Computed values

formula, symmetry, case, lab value, functional, remark, result
Zr2S, P63/mmc, at 10 GPa, -, HSE12s, -, atomic volume 19 Å³/atom
TaW6Cu, P4/mmm, -, -, r²SCAN, -, ρ 17.75 g/cm^3; average nearest-neighbour interatomic distance 2.733 Å; unit-cell edge length a 4.496 Å; unit-cell edge length c 6.238 Å; average Cu-site bond length (8 nearest neighbors) 2.730 Å
Fe3S4, R-3m, -, "Fe3S4 (Fd-3m): net moment = 0.534 μB/atom (at 5 K, from the saturation magnetisation, on a powder of microcrystals)", rVV10, doubtful, net spin moment 0.3 μB per atom
VSnS₃Se, No. 6, -, -, rVV10, -, density of states within about 0.2 eV of the Fermi energy 0.486 states/eV per atom; spin polarization near the Fermi level 51.55 %; maximum site-projected spin moment 0.788 μ_B